SiCl4 (space group I-43m), at 1.5 GPa by MN15-L => calculated band gap 5.91 eV
C28H18N2O2 (space group P2_1/c), at 6 GPa by HSE06+D3(BJ) => calculated band gap 0.55 eV [lab value: C28H18N2O2 (P21/c): optical gap = 1.7 eV (film, UV-vis absorption edge)]
Ag3P11 (space group Cm), -1% biaxial strain in the (100) plane by LDA => calculated band gap 0.70 eV
Pb2ZrO6 (space group P-3m1), on the lattice of Ce2ZrO6 by r2SCAN => calculated band gap 0.18 eV